* Ni5PtAl4 in R-3m, no. 166, NM calculation: r2SCAN volume per atom 12 A^3/atom
* NaBiCu2O4 in Cmcm: r2SCAN volume per atom 13 A^3/atom
* MgGeB2O6 in C2/c: HSE06 calculated minimum vertical gap between the valence and conduction bands 6.58 eV
* NaLiNi2F6 in Pc, no. 7: r2SCAN maximal altermagnetic spin-splitting energy 0.07 eV, average altermagnetic spin splitting 0.007 eV, energy gain of the most stable altermagnetic configuration over the lowest non-altermagnetic one 4.7 meV per magnetic atom
* YAgS2 in R-3m, no. 166, start: r²SCAN: GW (G₀W₀@r2SCAN) calculated energy band gap 3.3 eV
* KFeCl4 in Ama2: PBE formation energy per atom -1.3 eV/atom
* Ac2ThSnS3 in Cc, no. 9: r2SCAN+rVV10 total magnetic moment per atom 0.0 μB/atom
* Sr2Rh3Pd in R-3m, no. 166: PBEsol formation energy per atom -0.3 eV/atom
* CsSnF3 in R3m: r2SCAN D_calc 4.49 g/cm^3, energy relative to competing phases 57 meV atom⁻¹, cohesive energy Ec 3.97 eV/atom
* RaSr2I6 in P31m, no. 157: r2SCAN optical dielectric constant calculated with r2SCAN 3.79
* CoMn2MoO6 in R3, no. 146: HSE06 Eg^HSE06 1.70 eV
* Cr2CoC in Pnma, no. 62: PBE D_calc 7.69 g/cm^3, cohesive energy Ec 5.33 eV/atom, DOS at EF 0.96 per eV per atom
* ScTeBr in Pmmn, no. 59: r2SCAN+D4 energy per unit area required to peel a layer from the bulk 11.4 meV Å⁻², IP of the freestanding monolayer 5.38 eV, net magnetic moment per unit area of a freestanding monolayer 0 μB per nm², calculated monolayer Eg,dir − Eg 0.11 eV, calculated bulk-to-monolayer band-gap widening 0.07 eV
* ScGa in I4_1/amd, no. 141: PBE D_calc 4.72 g/cm^3, cohesive energy Ec 3.98 eV/atom, DOS at EF 0.95 per eV per atom
* Au2I5Br in P1, no. 1: r2SCAN+rVV10 lattice energy 160.9 kJ mol⁻¹
* PdPoF4 in I4/mcm, no. 140, NM calculation: r2SCAN+rVV10 D_calc 7.16 g/cm^3, cohesive energy Ec 3.22 eV/atom, DOS at EF 0.887 per eV per atom
* ScCr4Fe8 in I4/mmm: PBEsol maximum magnetic moment on an individual atom 1.08 Bohr magnetons, magnetic polarization J 0.52 T, abs((N_↑ − N_↓)/(N_↑ + N_↓)) at EF 18 %, FM stabilisation energy against the most favourable competing order 5 meV per magnetic atom
* ZrIr5Te2 in I4/mmm: PBE formation energy per atom -0.3 eV/atom
* AgCuS in Pnma: r2SCAN volume per atom 18 A^3/atom [measured: AgCuS (Pmc21): volume = 17.63 Å³/atom (120 K, diffraction)]
* ordered K3Sb3.5As3.5 in P3, no. 143: PBE D_calc 3.21 g/cm^3, energy relative to competing phases 17 meV atom⁻¹, cohesive energy Ec 2.55 eV/atom
* cubic CsSnCl3: r2SCAN bulk modulus B 26 GPa
* TiReSi in P-62m: PBE D_calc 10.03 g/cm^3, energy relative to competing phases -187 meV atom⁻¹, cohesive energy Ec 6.62 eV/atom, DOS at EF 0.23 per eV per atom
* NaNbS6 in Cc, no. 9: HSE06 calculated minimum vertical gap between the valence and conduction bands 2.58 eV
* BiCuW2O8 in P-1, no. 2: HSE06 calculated minimum vertical gap between the valence and conduction bands 2.61 eV, calculated fundamental gap including spin–orbit effects 1.92 eV, D_calc 7.88 g/cm^3, energy relative to competing phases 17 meV atom⁻¹ [measured: smallest direct gap = 1.95 eV (triclinic, powder, UV-vis absorption), smallest direct gap = 1.97 eV (triclinic, powder, steady-state photoluminescence)]
* Rb2TiTeS2 in C2/m, no. 12: HSEsol calculated energy band gap 1.7 eV
* KAuBr4 in I4/mcm, no. 140: PBE formation energy per atom -0.7 eV/atom [measured: KAuBr4 (P21/c): formation enthalpy = -486.1 kJ/mol (isoperibol solution calorimetry)]
* SiO(SO4) in C2/c, no. 15: HSE06 total magnetic moment per atom 0.0 μB/atom
* TlHgBr3 in Cmcm, no. 63: the RPA on the volume (on PBEsol's orbitals) volume in the random-phase approximation 30.10 A^3/atom
* Fe2O(AsO4) in I41md: r2SCAN+U maximum magnetic moment on an individual atom 3.79 Bohr magnetons, magnetic polarization J 0.00 T, FM stabilisation energy against the most favourable competing order -40 meV per magnetic atom
* AgBiP2Se6 in R3, no. 146: optB86b-vdW total magnetic moment per atom 0.0 μB/atom
* BaGeO2Te in Ima2, no. 46: r2SCAN+rVV10 volume per atom 24 A^3/atom
* NaCl-type CsI: HSE06 calculated minimum vertical gap between the valence and conduction bands 4.86 eV, D_calc 3.61 g/cm^3 [measured: CsI (Pm-3m): band gap = 6.4 eV, density = 4.53 g/cm³ (undoped)]